SnHf₃ in P6₃/mmc was studied in r2SCAN, where its near-Fermi-level density of states (DOS, window half-width ≈ 0.2 eV) equals 0.701 states/eV per atom.
Within HSE06, MgAg₂GeS₂Se₂ in Fmm2 is found to have a calculated band gap E_g of 1.43 eV.
Within HSE06, NbNaS₂ in P6̄m2 (-3% (0001) biaxial strain) is found to have a calculated band gap E_g of 1.06 eV.
Within G0W0+BSE, ordered Zr₀.₇₅Ti₀.₂₅O₂ in P4̄3m (7.5 GPa) is found to have an electron–hole binding energy of the lowest direct excitonic state of 0.577 eV, an energy of the lowest optically active exciton of 4.931 eV and an index of refraction at 589 nm (excitons included) of 2.331.
Within WC, Al₃W₄ in I4/mmm is found to have a near-Fermi-level density of states (DOS, window half-width ≈ 0.2 eV) of 0.482 states/eV per atom.
epsilon-bismuth trioxide (+2% [100] uniaxial strain, lateral dimensions fixed) was studied in evGW0@PBEsol, where its calculated min. direct gap equals 3.183 eV and its median of the energy distribution of optical transitions equals 6.986 eV. Experimentally, unstrained Bi2O3 (β, tetragonal, P-421c) has a band gap of 2.58 eV.
Within PBEsol, Co4NiVS8 in R3m (+3% biaxial strain in the (0001) plane, other dimensions held) is found to have a magnetization M of 0.13 μB per atom.
Si₂H₂Cl₄ in P2₁/c was studied in HSE06+D3, where its calculated min. direct gap equals 5.853 eV.
C₁₈H₁₄N₂S₄ in P2₁/c (+1% (100) biaxial strain) was studied in r2SCAN+D3(BJ), where its calculated min. direct gap equals 2.565 eV.
Within HSE06, lead(II) carbonate in Pmmn (8 GPa) is found to have an electron effective mass m* of 1.17 m_e.
Zn₄Sc₃ in I4/mmm was studied in MACE-MPA-0 (machine-learned potential), where its cell volume per atom equals 18.3 Å3/atom.
Within MVS, Pd₃V in P6₃/mmc (+1.5% (0001) biaxial strain) is found to have a near-Fermi-level density of states (DOS, window half-width ≈ 0.2 eV) of 0.898 states/eV per atom, an electron spin polarization in an energy window around E_F of 65.47 % and a maximum atom-resolved spin moment of 1.510 Bohr magnetons.
Within HSE06, Li2EuGeS4 in I-42m (-0.75% biaxial strain in the (100) plane) is found to have a calculated band gap E_g of 1.64 eV. As measured, unstrained Li2EuGeS4 (I-42m) has a band gap of 2.54 eV.
AlCo₃Ta₂ in P4/mmm was studied in PBEsol+SOC, where its near-Fermi-level density of states (DOS, window half-width ≈ 0.2 eV) equals 0.909 states/eV per atom.
Sc₄CaSrO₈ in Amm2 was studied in SevenNet-l3i5 (machine-learned potential), where its formation energy from the elements equals -3.35 eV/atom.
CuSrSeF in P4/nmm (+1.5% (001) biaxial strain) was studied in PBEsol+D3(BJ), where its strong optical absorption onset E_onset at 10 μm⁻¹ equals 2.549 eV, its power reflection coefficient at 589 nm equals 24.90 %, its refractive index n (λ = 589 nm) equals 2.979, its 589 nm extinction coefficient equals 0.185, its refractive index n (λ = 193 nm) equals 2.735 and its 193 nm extinction coefficient equals 1.895.